When NaCl (Fm-3m) is measured, the ionisation energy is 8.54 eV (photoelectric threshold). With DFT-HSE06, we obtain for the (110) face of NaCl (thickness t = 11.9 Å) a VBM depth below vacuum of 7.18 eV.
Calculations on the (010) face of Ga$_2$AsCl (space group Pmn2$_1$) (thickness t = 8.4 Å) with DFT-PBEsol (remark: doubtful: the cell's symmetry or starting geometry may have kept it from a lower structure) yield a N(E) within ~0.2 eV of E$_F$ of 0.136 states/eV per atom.
With MACE-MPA-0 (machine-learned potential), we obtain for the (010) face of NiSi (space group Pmmn) (thickness t = 16.3 Å) (remark: doubtful) a surface energy per unit area of 1.66 J/m².
Calculations on Al substituting for Pb in PbTi3O8 (space group Cmmm) (1 in 4) with DFT-PBE yield a calculated widest DOS gap near the Fermi level E$_F$ of 0.938 eV and a calculated electronic gap between occupied and empty levels of 0.000 eV.
Calculations on a neutral vacant Bi site in Bi$_2$Te$_3$ (space group R$\bar{3}$m) (35-site supercell, μ_Te at the Te-rich limit) with PBE+D4 (remark: doubtful: it includes the strain energy of another functional's geometry) yield an energy of formation of 1.98 eV.
Calculations on substitutional Cr on the Mo site in Mo$_3$InSe$_3$ (space group P6$_3$/m) (1-in-12 replacement) with DFT-PBE yield a lattice parameter a of 9.092 angstrom, a lattice parameter c of 4.488 angstrom, an average distance from the dopant site to its 10 nearest neighbors of 2.628 angstrom and a volumetric strain based on volume per atom of -0.949 %.
With LDA (VWN), we obtain for Sc$_2$ZnAl (space group Fm$\bar{3}$m) a N(E) within ~0.2 eV of E$_F$ of 0.630 states/eV per atom and a mean carrier speed at the Fermi energy of 3.259 10⁵ m/s.
Experiment gives Mg3Sb2 (hexagonal, P-3m1) a formation enthalpy of -300 kJ/mol (298 K). Calculations on Mg$_3$Sb$_2$ (space group Pn$\bar{3}$m) with DFT-PBEsol yield a formation enthalpy of -0.24 eV/atom.
When InP (zincblende, F-43m) is measured, the electron affinity is 4.38 eV. With vdW-DF-cx, we obtain for the (11$\bar{2}$0) face of wurtzite InP (space group P6$_3$mc) (thickness t = 6.3 Å) a conduction band minimum below the vacuum level of 4.18 eV.
With HSE03, we obtain for BaCa$_3$Zr$_4$O$_{12}$ (space group P$\bar{4}$2m) a calculated band-gap energy of 5.04 eV.
Calculations on the (100) face of Fe$_3$Ni$_2$ (space group C2/m) (thickness t = 11.6 Å) with EAM (force field) yield a surface energy per unit area of 1.94 J/m².
Calculations on Ga$_2$InAsSb$_2$ (space group P3m1) with DFT-PBEsol yield a N(E) within ~0.2 eV of E$_F$ of 0.083 states/eV per atom.
Calculations on the (0001) surface of hexagonal LaCl3 (space group P63/m) (10.8 Å film) with DFT-PBE (remark: doubtful: it includes the strain energy of another functional's geometry) yield a surface energy per unit area of 0.33 J/m².
When Zr (α (hcp), P63/mmc) is measured, the mean surface energy is 1.9 J/m². Calculations on the (0001) surface of α-Zr (space group P63/mmc) (15.4 Å film) with WC (remark: doubtful: it includes the strain energy of another functional's geometry) yield a surface energy per unit area of 1.76 J/m².
Calculations on ZrTi$_2$SnTe$_8$ (space group P2/m) with PBE+D3(BJ) yield a lowest optical phonon frequency at Γ (imaginary shown as negative) of 37.70 cm⁻¹.
Calculations on Zn$_2$TeSe (space group Pmc2$_1$) with DFT-PBEsol yield a ρ of 5.581 g cm⁻³, a mean nearest-neighbor separation of 2.493 angstrom, a lattice parameter a of 4.137 angstrom, a unit-cell parameter b of 7.145 angstrom, a lattice parameter c of 6.791 angstrom and a mean nearest-neighbour (NN) distance of tellurium for a coordination number of 4 of 2.613 angstrom.
With DFT-PBEsol, we obtain for Cl substituting for O (next to 2 Al and 2 In) in InAlO3 (space group R32) (1 in 24) a lattice parameter a of 5.262 angstrom, a lattice parameter c of 13.79 angstrom, an average distance from the dopant site to its 4 nearest neighbors of 2.356 angstrom and a volumetric strain based on volume per atom of 4.136 %.
With DFT-PBEsol, we obtain for a neutral Sn vacancy in rock-salt SnTe (space group Fm-3m) (32-atom cell) an average outward relaxation of the first-neighbor shell around the defect of -0.001 angstrom and a maximum atomic displacement in the host lattice of 0.038 angstrom.
Calculations on SrHF (space group F$\bar{4}$3m) with DFT-PBE yield an average volume per atom of 16.7 A^3/atom.
Calculations on the (11$\bar{2}$0) face of Mg$_3$STe$_2$ (space group P3m1) (thickness t = 10.9 Å) with SevenNet-l3i5 (machine-learned potential) yield a surface energy per unit area of 0.26 J/m².
Calculations on a (010) film of TiSi (~12 Å thick, outermost Ti replaced by Zr) with DFT-PBE yield a calculated band-gap energy of 0.00 eV.
With DFT-PBE, we obtain for a neutral vacant O site (site 3 of 5) in BiSbAs$_2$O$_{10}$ (space group P$\bar{1}$) (28-site supercell, all Δμ = 0 relative to the elemental phases) an energy of formation of 0.42 eV.
Calculations on the (010) face of CoFe (space group P2$_1$/m) (thickness t = 11.8 Å) with AM05 yield a work function Φ of 4.68 eV.
With DFT-PBE, we obtain for Ga substituting for Pb (site 2 of 2) in Pb3Se2Te (space group C2/m) (1 in 15) (remark: doubtful) a total spin magnetic moment of the cell of 0.180 Bohr magnetons and a largest atomic spin magnetic moment of 0.027 Bohr magnetons.